Computed values

compound	space group	case	functional	atomic volume [Å^3/atom]	experiment
rhombohedral U-Sn compound USn	#166	-	MACE-MPA-0 (machine-learned potential)	23.9	-
hexagonal close-packed Ar	-	2 GPa	PET-MAD-S 1.6+D3(BJ) (machine-learned potential)	28.8	-
Y2GeO5	C2/c	-	r2SCAN	14.1	volume = 14.09 Å³/atom (300 K, diffraction)
VRuCoPt	Pmmm	-	AM05	12.6	-
monoclinic C2H6Hg	#14	-	r2SCAN+rVV10	10.3	-
trigonal Al2B6N5P3	#156	uniaxial strain ∥ [1-100]: -1%	r2SCAN	9.2	-
cubic Sc-Mn-Pd compound ScMnPd4	#216	-	r2SCAN	16.8	-
SnGe3STeSe2	Aem2	-	PBEsol	23.5	-